pyrite-type NiS2 (Pa-3) was studied in MS2, where its lattice constant a equals 5.692 Å. In the lab, it shows a = 5.676 Å (pyrite). Within r²SCAN, A15 GaCr₃ is found to have a lattice constant a of 4.864 Å. Experimentally, it has a = 4.645 Å (Cr3Si type). Within BLYP, Cu3Au-type Rh₃Hf is found to have a lattice constant a of 4.007 Å. In the lab, it shows a = 3.912 Å (Cu3Au type). Within AM05, elpasolite InAgCs₂Cl₆ is found to have a lattice constant a of 10.502 Å. As measured, InAgCs2Cl6 (Fm-3m) has a = 10.47 Å (cubic double perovskite (elpasolite), 300 K, powder XRD). rock-salt CaTe (Fm3̄m) was studied in revTPSS, where its lattice constant a equals 6.376 Å. Experimentally, it has a = 6.34 Å (rock-salt, 298 K). alpha-MoSi₂ was studied in vdW-DF-cx, where its lattice constant a equals 3.203 Å and its lattice constant c equals 7.847 Å. In experiments on it, a = 3.19, c = 7.83 Å (C11b). Within r2SCAN+D3, Ta₄Na₂O₁₁ (R3̄c) is found to have a lattice constant a of 6.194 Å and a lattice constant c of 36.585 Å. As measured, it has a = 6.208, c = 36.659 Å (hexagonal). La3S4 (I-43d) was studied in rev-vdW-DF2, where its lattice constant a equals 8.688 Å. Experiment gives it a = 8.724 Å (single crystal, 300 K). Ni₃Ce₇ (P6₃mc) was studied in PBE+D3 (remark: it relaxed far from the starting structure), where its lattice constant a equals 9.343 Å and its lattice constant c equals 5.888 Å. Within RPBE, Cs₂TeI₆ (Fm3̄m) is found to have a lattice constant a of 12.774 Å. In the lab, it shows a = 11.709 Å (300 K, time-of-flight neutron powder diffraction). Pb3BiV3O12 (Cc) was studied in r2SCANh, where its lattice constant a equals 10.780 Å, its lattice constant b equals 15.239 Å, its lattice constant c equals 9.327 Å and its cell angle β equals 125.29 degrees. MgBr2 (P-3m1) was studied in BLYP (remark: it relaxed far from the starting structure), where its lattice constant a equals 3.960 Å and its lattice constant c equals 11.044 Å. Measurements on MgBr2 (P-3m1) find a = 3.81, c = 6.26 Å (CdI2 type). 2H-SnS2 (P-3m1) was studied in BEEF-vdW, where its lattice constant a equals 3.720 Å and its lattice constant c equals 6.413 Å. As measured, it has a = 3.643 Å (CdI2 type, single crystal). Ga₂Y (P6/mmm) was studied in r2SCAN0, where its lattice constant a equals 4.167 Å and its lattice constant c equals 4.157 Å. Measurements on it find a = 4.197, c = 4.094 Å (polycrystal, powder X-ray diffraction). Within r²SCAN, TaPbSe₂ (P6̄m2) is found to have a lattice constant a of 3.469 Å and a lattice constant c of 9.409 Å. As measured, TaPbSe2 (P-6m2) has a = 3.44, c = 9.35 Å (diffraction). Ti2GeC MAX phase (P63/mmc) was studied in OFR2, where its lattice constant a equals 3.076 Å and its lattice constant c equals 12.837 Å. Experiment gives Ti2GeC (P63/mmc) a = 3.078 Å (powder).